Simulation summary

Q: What does optB88-vdW give for the neutral Mg_Al defect in Mg2Au4AgAl (R-3m) (32-atom supercell)?
A: The density of states N(E) averaged over approximately EF ± 0.4 eV is 0.255 states/eV per atom.

Q: What does HISS give for the (110) surface of ZnV2O6 (Amm2) (5.6 Å film)?
A: The calculated electronic band gap is 4.2 eV.
In experiments on bulk ZnV2O6 (C2/m), the band gap is 2.09 eV (powder, diffuse reflectance).

Task: estimate the PET-OMat-S (machine-learned potential) result for Sn2Ge5C (Pm).
Answer: ΘD (elastic) 280.7 K

Q: What does DFT (r2SCAN) give for Ca2Pd3Sn2 (R3m)?
A: The density of states N(E) averaged over approximately EF ± 0.4 eV is 0.494 states/eV per atom.

Q: What does DFT-PBEsol give for the neutral Li_i defect in GaB4P5 (R3m) (30-atom supercell) (remark: doubtful: it relaxed to a cell whose proportions differ from the given one's by over 8%)?
A: The density of states N(E) averaged over approximately EF ± 0.4 eV is 0.155 states/eV per atom.

Task: estimate the HSEsol result for the (010) surface plane of Ca3YHf2As6 (C2/m) (17.8 Å thick layer) (remark: doubtful: it includes the strain energy of another functional's geometry).
Answer: surface energy 1.2 J/m²

Task: estimate the SevenNet-0 (machine-learned potential) result for the In_Zr defect in rock-salt zirconium(III) nitride (Fm-3m) (site fraction 1/16).
Answer: energy of substitution 5.0 eV

Q: What does TM give for KRbCoF6 (F-43m)?
A: The total magnetic moment per atom is 0.1 Bohr magnetons per atom.

Task: estimate the hybrid DFT (HSE06) result for RbCl2 (I4/mmm).
Answer: calculated electronic band gap 4.2 eV

Task: estimate the DFT-PBEsol result for the neutral Va_Co defect (14-fold site) in MnCo3Ga2 (Cmmm) (24-atom cell, chemical potentials of the pure elements).
Answer: defect formation enthalpy ΔHf 0.9 eV

Task: estimate the BLYP result for the neutral Va_Ba defect (next to 3 Ag and 4 Ga) in Ba4Ag3Ga (Pmm2) (32-atom cell, chemical potentials of the pure elements) (remark: doubtful: it includes the strain energy of another functional's geometry).
Answer: defect formation enthalpy ΔHf 1.6 eV

Task: estimate the OFR2 result for Se substituting for B (site 4 of 4) in W3CrB4 (P1) (1 in 16).
Answer: density of states N(E) averaged over approximately EF ± 0.4 eV 0.452 states/eV per atom

Task: estimate the mTASK result for the O_F defect in NaSrGaF6 (P312) (O doping level: 5.56%).
Answer: net μ_spin per cell 0.998 μ_B and largest on-site spin moment 0.794 μ_B

Task: estimate the HSE03 result for the (010) surface plane of CsCl2 (C2/m) (11.8 Å thick layer).
Answer: IP 5.9 eV

Task: estimate the DFT (r2SCAN) result for the Al_Hg defect (site 1 of 2) in AgHg2InS4 (Cm) (site fraction 1/8).
Answer: cell parameter a 15.29 Å, b-axis lattice constant 4.128 Å, unit-cell edge length c 7.190 Å, ⟨d⟩ from the doped site to its 4 NNs 2.300 Å and volume change per atom -0.792 %

Q: What does HISS give for Bi substituting for Y in Y2Pd9Te (P4/mmm) (1 in 4)?
A: The density of states N(E) averaged over approximately EF ± 0.4 eV is 0.319 states/eV per atom.